DFT results

| compound | space group | system | lab value | method | remark | result |
|---|---|---|---|---|---|---|
| Li6UO6 | R-3m | ε_[1-100] = +1%, uniaxial | - | r²SCAN | - | ΔE vs. the undeformed cell 0.371 meV per atom; applied uniaxial stress (σ > 0 for tension) 1.056 GPa |
| wurtzite SnC | P6_3mc | - | - | WC | - | computed E_g^dir 1.070 eV |
| Pt6AgAu | P4/mmm | -1.5% biaxial strain in the (001) plane | - | EAM (force field) | - | atomic volume 15.2 Å³/atom |
| NiSi2P3 | Imm2 | ε_[001] = +3%, uniaxial | - | GGA-PBEsol | - | electronic density of states near the Fermi level (within about 0.2 eV) 0.215 states/eV per atom; ΔE vs. the undeformed cell 5.622 meV per atom; applied uniaxial stress (σ > 0 for tension) 3.730 GPa |
| Cs4Pb4I3Cl9 | Pm | +3% biaxial strain in the (100) plane, other dimensions held | - | r²SCAN | - | average electron effective mass 0.90 m₀ |
| Sc5Ru4In | P4/mmm | - | - | HSEsol+SOC | - | atomic volume 17.0 Å³/atom |
| C10H9N3 | P-1 | at 2 GPa | C10H9N3 (P-1) at ambient pressure: volume = 10.40 Å³/atom (200 K, diffraction) | PET-OMAD-S+D3(BJ) (machine-learned potential) | - | atomic volume 8.3 Å³/atom |
| TaTiCo2 | P4/mmm | ε_[001] = -1.5%, uniaxial | - | HLE17 | - | electronic density of states near the Fermi level (within about 0.2 eV) 1.435 states/eV per atom; average Fermi velocity 2.985 10⁵ m/s |
| Ti3Co3Si2Ge | P-6 | - | - | DFT-LDA | - | atomic volume 12.5 Å³/atom |
| Pt5Cu3 | P4/mmm | - | - | HSEsol | - | atomic volume 13.6 Å³/atom |
| Mg4Cd4Te3SSe4 | P1 | - | - | PET-OMat-S (machine-learned potential) | - | formation enthalpy -0.71 eV/atom |
| Hf4NbC4 | I4/m | (001) in-plane biaxial strain of -1% | - | OFR2 | - | electronic density of states near the Fermi level (within about 0.2 eV) 0.456 states/eV per atom |
| ZrV4Se10 | P-3m1 | - | - | rVV10 | - | formation enthalpy -0.74 eV/atom |
| ε-InSe | - | ε_[11-20] = +1.2%, uniaxial | unstrained InSe (P-6m2): band gap = 1.31 eV (4 K, near-band-edge photoluminescence peak) | HSE06+D3 | - | computed E_g^dir 1.127 eV; ΔE vs. the undeformed cell 0.778 meV per atom; applied uniaxial stress (σ > 0 for tension) 0.699 GPa |
| NiGeO3 | R-3 | ordered R-3 structure with 62% unlike-atom pairs | - | PET-OMat-S (machine-learned potential) | not the ground state | Hill-averaged shear modulus G_H 54.94 GPa; Young's modulus E in the Hill approximation 147.8 GPa; C11 260.1 GPa; C12 153.6 GPa; C13 93.08 GPa; C33 243.8 GPa |
| Lu2C2N4O | C2/c | - | - | MACE-MPA-0 (machine-learned potential) | - | formation enthalpy -1.29 eV/atom |
| HfRhCuZn | I-4m2 | at the lattice parameters of HfRhPtZn | - | r²SCAN | - | electronic density of states near the Fermi level (within about 0.2 eV) 0.632 states/eV per atom; average Fermi velocity 3.127 10⁵ m/s |
| Ca2AsI | P3m1 | +2.25% shear deformation between [0001] and [1-100] | - | r²SCAN | - | ΔE vs. the undeformed cell -0.019 meV per atom; τ_shear -0.008 GPa |
| Pd3Pt3Ge8 | P2/m | - | - | PET-OMat-S (machine-learned potential) | - | atomic volume 18.2 Å³/atom |
| TaCoSi | F-43m | - | - | SevenNet-l3i5 (machine-learned potential) | - | Hill-averaged shear modulus G_H 32.03 GPa; Young's modulus E in the Hill approximation 90.51 GPa; C11 226.9 GPa; C12 146.5 GPa; C44 27.50 GPa; Poisson's ratio (Voigt–Reuss–Hill average) 0.413 |
| L12 Ni3Al | - | - | - | vdW-DF2 | - | atomic volume 12.1 Å³/atom |
| PdTeO3 | P21/m | - | - | rev-vdW-DF2 | - | k at 193 nm 1.547 |
| NiAgCu3 | Cm | - | - | GGA-PBEsol | - | atomic volume 12.2 Å³/atom |
| cubic TiS2 | Fd-3m | - | - | HSE | - | computed E_g^dir 0.252 eV |
| FeWS2Se2 | C2/m | - | - | PBEsol+DMFT | - | largest persistent d-electron local moment in the paramagnet 1.737 μ_B; instantaneous d-shell moment (maximum over sites) 2.291 μ_B; quasiparticle mass enhancement 2.919 |
| Mn2CoPt | Cmmm | at the lattice parameters of Mn2CoNi | - | r²SCAN | doubtful | highest spin moment of any atom 3.239 μ_B |
| MoNi3Si5 | P3m1 | - | - | HSE | doubtful: it includes the strain energy of another functional's geometry | formation enthalpy -0.27 eV/atom |
| BN | P-6m2 | ε_[1-100] = +3%, uniaxial | - | rev-vdW-DF2 | - | average electron effective mass 0.75 m₀ |
| WFe3Si2 | P4/mmm | under 6 GPa | - | r²SCAN | - | cell parameter a 2.701 angstrom; c 8.930 angstrom; theoretical density 10.39 g/cm³; average nearest-neighbor distance ⟨d_NN⟩ 2.369 angstrom; distance from tungsten to the closest atom in its first coordination shell 2.612 angstrom; d_max from W to its first coordination shell 2.701 angstrom |
| W2O5 | C2/c | - | - | GGA-PBEsol | - | electronic density of states near the Fermi level (within about 0.4 eV) 0.301 states/eV per atom |
| VCoGe2 | P4/nmm | +1% biaxial strain parallel to (001), zero out-of-plane strain | - | HISS | - | computed band gap 0.00 eV |
| Zn2CdHg2Se2Te3 | P1 | ordered Cm structure with 54% unlike-atom pairs | - | Stillinger-Weber (force field) | - | atomic volume 29.2 Å³/atom |